Se (Cmme); HSE06+D3 (remark: without LO-TO splitting); highest phonon wavenumber at q = 0 (without LO–TO splitting) 410 cm⁻¹ [experiment: Se (trigonal, P3121): highest zone-centre phonon = 237 cm⁻¹ (A1 Raman)]
orthorhombic Pt3Ru (Pmmm, No. 47); r²SCAN (remark: without LO-TO splitting); highest phonon wavenumber at q = 0 (without LO–TO splitting) 199 cm⁻¹
Pb4ZnTeSe4 (I4/m); GFN1-xTB (tight binding) (remark: without LO-TO splitting); highest phonon wavenumber at q = 0 (without LO–TO splitting) 176 cm⁻¹
monoclinic CoRhTa (C2/m, No. 12), (001) plane strained biaxially by -1.5%; r²SCAN (remark: without LO-TO splitting); highest phonon wavenumber at q = 0 (without LO–TO splitting) 254 cm⁻¹
orthorhombic O4PSb (Cmcm, No. 63); MACE-MPA-0 (machine-learned potential) (remark: without LO-TO splitting); highest phonon wavenumber at q = 0 (without LO–TO splitting) 986 cm⁻¹ [experiment: O4PSb (monoclinic layered, P21/m): highest zone-centre phonon = 1053 cm⁻¹ (powder, 300 K, Raman scattering)]
CdGaSbTe (R3m); r²SCAN (remark: without LO-TO splitting); highest phonon wavenumber at q = 0 (without LO–TO splitting) 206 cm⁻¹
Mo6B3C (Amm2); r²SCAN (remark: without LO-TO splitting); highest phonon wavenumber at q = 0 (without LO–TO splitting) 583 cm⁻¹
trigonal Ge5Sn (P3m1, No. 156), under 4.5 GPa; SevenNet-l3i5 (machine-learned potential) (remark: without LO-TO splitting); highest phonon wavenumber at q = 0 (without LO–TO splitting) 259 cm⁻¹
orthorhombic Hg2Mg2SSeTe2 (Amm2, No. 38), fixed Cd2Mg2STe2Se cell; r²SCAN (remark: without LO-TO splitting); highest phonon wavenumber at q = 0 (without LO–TO splitting) 319 cm⁻¹
tetragonal Ge3Pb6Sn (I-4m2, No. 119); HSE06 (remark: without LO-TO splitting); highest phonon wavenumber at q = 0 (without LO–TO splitting) 183 cm⁻¹
orthorhombic Hg3S2Te2Zn (Pmm2, No. 25), (001) plane strained biaxially by -1.2%; PET-OMat-S+D3(BJ) (machine-learned potential) (remark: without LO-TO splitting); highest phonon wavenumber at q = 0 (without LO–TO splitting) 256 cm⁻¹
Hf2SiO (P63/mmc), +0.5% biaxial strain in the (0001) plane; PBEsol (remark: without LO-TO splitting); highest phonon wavenumber at q = 0 (without LO–TO splitting) 458 cm⁻¹
trigonal O6PbPtW (P312, No. 149); PBEsol (remark: without LO-TO splitting); highest phonon wavenumber at q = 0 (without LO–TO splitting) 736 cm⁻¹
GaNbO4 (I-4); r²SCAN (remark: without LO-TO splitting); highest phonon wavenumber at q = 0 (without LO–TO splitting) 1031 cm⁻¹
tetradymite (Bi2STe2) (R-3m, No. 166), shear strain of +1.2% between the [11-20] and [0001] directions; r²SCAN+rVV10 (remark: without LO-TO splitting); highest phonon wavenumber at q = 0 (without LO–TO splitting) 203 cm⁻¹
alpha-SnS (Pnma), at 2 GPa; r²SCAN (remark: without LO-TO splitting); highest phonon wavenumber at q = 0 (without LO–TO splitting) 295 cm⁻¹
rhombohedral Al4Ge2LaNi (R-3m, No. 166), (0001) plane strained biaxially by +2%; r²SCAN (remark: without LO-TO splitting); highest phonon wavenumber at q = 0 (without LO–TO splitting) 337 cm⁻¹
Mo2NiRh (Pmm2); PBEsol (remark: without LO-TO splitting); highest phonon wavenumber at q = 0 (without LO–TO splitting) 245 cm⁻¹
orthorhombic Al3As2GaP2 (Amm2, No. 38); r²SCAN (remark: without LO-TO splitting); highest phonon wavenumber at q = 0 (without LO–TO splitting) 422 cm⁻¹
tetragonal In2O6Sr3 (I4/mmm, No. 139); PBEsol (remark: without LO-TO splitting); highest phonon wavenumber at q = 0 (without LO–TO splitting) 612 cm⁻¹
cubic OSc3Ta (Pm-3m, No. 221); LDA (remark: without LO-TO splitting); highest phonon wavenumber at q = 0 (without LO–TO splitting) 451 cm⁻¹
triclinic CuF6O2 (P-1, No. 2), under 1 GPa; r²SCAN+D3(BJ) (remark: without LO-TO splitting); highest phonon wavenumber at q = 0 (without LO–TO splitting) 1840 cm⁻¹
rhombohedral BeHg3SeTe3 (R3m, No. 160); r²SCAN (remark: without LO-TO splitting); highest phonon wavenumber at q = 0 (without LO–TO splitting) 458 cm⁻¹
rhombohedral Al3As2Ga2P3 (R3m, No. 160), (0001) plane strained biaxially by +1%; r²SCAN (remark: without LO-TO splitting); highest phonon wavenumber at q = 0 (without LO–TO splitting) 451 cm⁻¹
cubic AuBrLi2 (Fm-3m, No. 225); PBEsol (remark: without LO-TO splitting); highest phonon wavenumber at q = 0 (without LO–TO splitting) 234 cm⁻¹
tetragonal CoInSc2 (P4/mmm, No. 123); HSE06 (remark: without LO-TO splitting); highest phonon wavenumber at q = 0 (without LO–TO splitting) 261 cm⁻¹
hexagonal LaNiSb (P6_3/mmc, No. 194); PBEsol (remark: without LO-TO splitting); highest phonon wavenumber at q = 0 (without LO–TO splitting) 221 cm⁻¹
tetragonal AsNbSi (P4/nmm, No. 129), fixed NbSiSb cell; HSE06 (remark: without LO-TO splitting); highest phonon wavenumber at q = 0 (without LO–TO splitting) 340 cm⁻¹
monoclinic BrClH2Li4O2 (Pm, No. 6); SevenNet-l3i5 (machine-learned potential) (remark: without LO-TO splitting); highest phonon wavenumber at q = 0 (without LO–TO splitting) 3683 cm⁻¹
tetragonal Al3MnNi2 (P4/mmm, No. 123); SOGGA (remark: without LO-TO splitting); highest phonon wavenumber at q = 0 (without LO–TO splitting) 365 cm⁻¹
FrKCl2 (R-3m); PET-MAD-S 1.6 (machine-learned potential) (remark: without LO-TO splitting); highest phonon wavenumber at q = 0 (without LO–TO splitting) 129 cm⁻¹
tetragonal AgAl2LiSe4 (I-4, No. 82); PET-MAD-S 1.6 (machine-learned potential) (remark: without LO-TO splitting); highest phonon wavenumber at q = 0 (without LO–TO splitting) 365 cm⁻¹